HfSeTe [P3m1, #156], at 3 GPa by r2SCAN+rVV10 => lattice constant a 3.794 Å, lattice constant c 6.230 Å, density 8.235 g/cm³, mean distance to the nearest neighbour 2.717 Å, shortest distance from Hf to its first shell of neighbours 2.646 Å, longest distance from Hf to its first shell of neighbours 2.858 Å
titanium hafnium boride (TiHf2B6) [P6/mmm, #191] by LDA => density of states within about 0.2 eV of the Fermi level 0.120 states/eV per atom
β-GaSe [P63/mmc, #194], +1.5% uniaxial strain along [1-100] by rVV10 => volume 26.0 Å³ per atom [expt.: unstrained GaSe (P63/mmc): volume 24.13 Å³/atom (diffraction)]
barium lead fluoride (Ba2PbF6) [Immm, #71], -0.8% biaxial strain in the (010) plane by MS-B86bl => volume 19.5 Å³ per atom
RbSbO2 [C2/c], on the lattice of CsSbO2 by HSE => computed band gap 3.27 eV
NiAs-type SnCu, +2% biaxial strain in the (0001) plane, other dimensions held by r²SCAN (remark: without LO-TO splitting) => top optical phonon 222 cm⁻¹
intermetallic Zr2V3Mn [R-3m, #166] by LDA => volume 15.0 Å³ per atom
Mg3Rh2Ni [Cmmm] by HSE => computed band gap 0.00 eV
W4Se3STe4 [Pm] by r2SCAN+rVV10 => hole mass (harmonic mean over directions) 0.921 m_e, highest zone-centre vibration of the computed cell 372.1 cm⁻¹, energy of mixing from WSTe and WSeTe in the R3m structure -0.207 meV/atom
Mo3WO12 [Cm] by GGA-PBEsol (remark: doubtful) => mean electron mass 0.42 electron masses
intermetallic CuCd2 [Fm-3m, #225] by HISS => density of states within about 0.4 eV of the Fermi level 0.324 states/eV per atom
CuZnI3Br [P1, #1] by r2SCAN+D3(BJ) => energy of formation -0.63 eV per atom
intermetallic Hf2MoRu [P4/mmm, #123] by GGA-PBEsol => elastic constant C13 127.9 GPa, elastic constant C33 328.7 GPa, elastic constant C44 62.12 GPa, Poisson's ratio (Hill average) 0.333, longitudinal speed of sound in a polycrystal 4.617 km/s, transverse speed of sound in a polycrystal 2.309 km/s
indium gallium aluminum arsenide (InGa2AlAs4) [Amm2, #38], -3% uniaxial strain along [100], other dimensions held by PET-OMat-S (machine-learned potential) => energy relative to the unstrained cell 8.008 meV/atom, uniaxial stress, positive in tension -3.475 GPa
Ni4PdPt3 [I4/mmm] by r²SCAN => net moment 0.63 μB per atom
barium radium telluride (BaRaTe6) [P-4, #81] by GGA-PBEsol => volume 33.8 Å³ per atom
AgAlSSe [I212121, #24] by SG4 => mean electron mass 0.17 electron masses
Al3NP2 [Imm2], at 15 GPa by B1WC => computed smallest direct gap 0.753 eV
hcp Al [P63/mmc], -0.8% uniaxial strain along [0001] by HISS => volume 16.1 Å³ per atom [expt.: unstrained Al (Fm-3m): volume 16.41 Å³/atom (diffraction)]
ScNiAs [F-43m], -1% biaxial strain in the (001) plane by r²SCAN (remark: without LO-TO splitting) => top optical phonon 277 cm⁻¹
stannite Ag2CdSnSe4 by GGA-PBEsol => volume 27.2 Å³ per atom
La2Sc2Si2N [I4/mmm, #139] by PET-MAD-S 1.6 (machine-learned potential) => shear modulus (Hill average) 34.53 GPa, Young's modulus (Hill average) 89.05 GPa, elastic constant C11 152.0 GPa, elastic constant C12 53.90 GPa, elastic constant C13 36.91 GPa, elastic constant C33 96.04 GPa
scandium zinc rhodium oxide (ScZnRhO4) [Imma, #74] by r2SCAN+D3(BJ) => volume 11.2 Å³ per atom
OsHBr6 [C2/m, #12], at 2 GPa by HSE06+D3(BJ) => computed band gap 1.11 eV
V4CN3 [Pmm2] by mBEEF => density of states within about 0.2 eV of the Fermi level 0.576 states/eV per atom
Pb3Se2Te [P21/m, #11] by r²SCAN (remark: without LO-TO splitting) => top optical phonon 141 cm⁻¹
Ti4N4At3Br [Fmm2, #42] by HSE06+D3(BJ) => computed band gap 0.00 eV
intermetallic Mg2Pd2Al [Immm, #71] by HSE => bulk modulus 87 GPa
MgZrIrMn [F-43m] by HISS => density of states within about 0.2 eV of the Fermi level 0.223 states/eV per atom, spin polarisation near the Fermi level 100 %, shear modulus (Hill average) 65.29 GPa, Young's modulus (Hill average) 168.8 GPa, elastic constant C11 182.3 GPa, elastic constant C12 112.2 GPa
intermetallic MnCo [Pmma, #51], at 4 GPa by PET-OMAD-S (machine-learned potential) => volume 9.8 Å³ per atom
ordered PbS0.5Te0.5 [R-3m, #166] by r²SCAN => lattice constant a 4.422 Å, lattice constant c 43.25 Å, density 7.810 g/cm³, mean distance to the nearest neighbour 3.099 Å
C2HgN2S2 [C2/m, #12], at 0.5 GPa by PET-OMAD-S+D3(BJ) (machine-learned potential) (remark: without LO-TO splitting) => top optical phonon 2094 cm⁻¹ [expt.: C2HgN2S2 (C2/m) at ambient pressure: highest zone-centre phonon 2112 cm⁻¹ (Raman spectroscopy)]